DFT results

According to DFT (r2SCAN), Al4P3As (Amm2) (+1.2% uniaxial strain along [010]) has a largest P–ligand distance in the first coordination shell of 2.403 angstrom and a mean ε_trans of -0.299 %. At the DFT (PBEsol) level, YRh3C (Pm-3m) (+3% uniaxial strain along [111], other dimensions held) (remark: without LO-TO splitting) shows a highest Γ-point phonon frequency of 347 cm-1. According to PBE+U, Rb2MnC2O6 (Fdd2) has a ΔEf of -2.07 eV/atom. According to DFT (PBE), B2CoMn (Pmn21) (uniaxially strained by -2.4% along [001]) has a V/N of 8.0 Å3/atom. According to DFT (PBEsol), B2In2W (Imm2) has a ΔEf of 0.50 eV/atom. According to PET-MAD-S 1.6 (machine-learned potential), strontium nitride chloride (Sr2NCl) (R-3m) (remark: without LO-TO splitting) has a highest Γ-point phonon frequency of 393 cm-1. According to DFT (PBE), N4Nb2TaTi (P4/mmm) (at 1.5 GPa) has a V/N of 10.5 Å3/atom. At the DFT (r2SCAN) level, Heusler FeCo2Ge (Fm-3m) shows a Fermi velocity averaged over the Fermi surface of 9.778 10⁵ m/s and a maximum local spin moment of 3.103 μB. At the DFT (PBE) level, antiperovskite Mn3ZnC (Pm-3m) shows an electronic DOS in a window of about ±0.2 eV centered on the Fermi energy of 0.589 states/eV per atom, a spin polarization around the Fermi energy of -45.22 % and a maximum local spin moment of 2.399 μB. In the lab, it shows an ordered moment of 1.3 μB (powder, for Mn, 295 K, neutron diffraction). According to GW (G0W0@PBE), silicon dicarbide (SiC2) (P-3m1) has a calculated E_gap of 0.88 eV. According to PBE+D4, simple cubic selenium (at 4 GPa) has an electronic DOS in a window of about ±0.2 eV centered on the Fermi energy of 0.454 states/eV per atom and a Fermi velocity averaged over the Fermi surface of 16.82 10⁵ m/s. At the RPBE level, Ag2Li (P-62m) (uniaxially strained by -3.6% along [1-100]) shows a total energy per atom referenced to zero strain of 4.019 meV per atom and a uniaxial stress (tension positive) of -1.852 GPa. According to DFT (PBEsol), CoPb2S4Zn (P4/mmm) has a V/N of 24.1 Å3/atom. According to PET-OMat-S+D3(BJ) (machine-learned potential), HfMoO5 (Pm) ((001) biaxial strain, ε = +3%) has a V/N of 14.3 Å3/atom. At the MACE-MPA-0 (machine-learned potential) level, Fe6Pd5Pt (P4/mmm) shows a V/N of 14.0 Å3/atom. According to PBE+U, BST50 (BaSrTi2O6) (R3m) ((0001) biaxial strain, ε = +2%) has a hole effective mass (harmonic mean over directions) of 1.240 mₑ.